## Rh2In2Sn [P-3m1]
GAM results
theoretical bandgap energy: 0.00 eV

## trigonal Mg2Al2S3Te2 [P-3m1]
DD-RSH-CAM+SOC results
theoretical bandgap energy: 3.15 eV

## tetragonal Ag4OBrI [I4mm], in the Na4OBrI lattice
HSE06 hybrid DFT results
theoretical bandgap energy: 0.86 eV

## trigonal EuLaZn3In [P3m1]
DFT (PBEsol) results
theoretical bandgap energy: 0.00 eV

## cubic TiNiCo4 [F-43m]
rev-vdW-DF2 results
theoretical bandgap energy: 0.00 eV

## fluorite-type strontium chloride, -0.8% strain applied along the [110] axis
GW (G0W0@r²SCAN) results
theoretical bandgap energy: 7.87 eV
measured: unstrained SrCl2 (Fm-3m): band gap 7.5 eV (Cl K and L2)

## orthorhombic SnPb2SiO8 [Cmmm]
SG4 results
remark: doubtful: the gap is so narrow that the bands may be crossed or inverted
theoretical bandgap energy: 0.10 eV

## orthorhombic Sr2CdAsSb [Cmc21], (010) in-plane biaxial strain of +0.5%
DFT (PBEsol) results
theoretical bandgap energy: 0.37 eV

## triclinic Na2InAlSeS3 [P1]
TASK results
theoretical bandgap energy: 4.25 eV

## trigonal KLuSe2 [P-3m1]
HSE06 hybrid DFT results
theoretical bandgap energy: 2.92 eV

## La7In [Fm-3m]
HISS results
theoretical bandgap energy: 0.00 eV

## rhombohedral CaBi2HfO6 [R3]
HSE06 hybrid DFT results
theoretical bandgap energy: 4.40 eV

## orthorhombic LaAlO3 (lanthanum aluminate) [Imma], in the YAlO3 lattice
DD-r²SCANH results
theoretical bandgap energy: 6.01 eV
measured: unstrained LaAlO3 (perovskite): band gap 5.6 eV (d-state bandgap)

## rhombohedral ReB2 (rhenium diboride) [R-3m], (10-10) in-plane biaxial strain of +1.6%
BEEF-vdW results
theoretical bandgap energy: 0.00 eV

## monoclinic NiPt2Au9 [C2/m]
HSE12 results
theoretical bandgap energy: 0.00 eV

## tetragonal Au4Sn3 [I4/mmm]
HSE06 hybrid DFT results
theoretical bandgap energy: 0.00 eV

## triclinic ZnAsSe2S [P-1]
DD-RSH-CAM results
theoretical bandgap energy: 2.10 eV

## monoclinic AsSb3Se4Te2 [Pm]
vdW-DF3-opt1 results
remark: doubtful: the gap is so narrow that the bands may be crossed or inverted
theoretical bandgap energy: 0.08 eV

## hexagonal LuInS2 [P63/mmc], in the ScInS2 lattice
HSE06 hybrid DFT results
theoretical bandgap energy: 0.97 eV

## rhombohedral W2Nb5 [R-3m]
HSE06 hybrid DFT results
theoretical bandgap energy: 0.00 eV

## orthorhombic YAgSSe [Cmm2]
HSE06 hybrid DFT results
theoretical bandgap energy: 1.88 eV

## Cd3Se2Te [P3m1], +3% biaxial strain in the (0001) plane, other dimensions held
r2SCAN meta-GGA results
theoretical bandgap energy: 0.57 eV

## monoclinic BeZn2STeSe [C2]
DFT-LDA results
theoretical bandgap energy: 1.45 eV

## hexagonal MgZn6In [P-6m2], in the MgCu6In lattice
r²SCAN+rVV10 results
theoretical bandgap energy: 0.00 eV